Simulation summary

| compound | symmetry | experiment | theory | mean atomic volume [Å³ per atom] |
|---|---|---|---|---|
| MnP-type CrAs | - | volume = 15.57 Å³/atom (diffraction) | r2SCAN+D4 | 16 |
| Bi3O4Cl | C2/c | volume = 18.66 Å³/atom (293 K, diffraction) | vdW-DF-cx | 17 |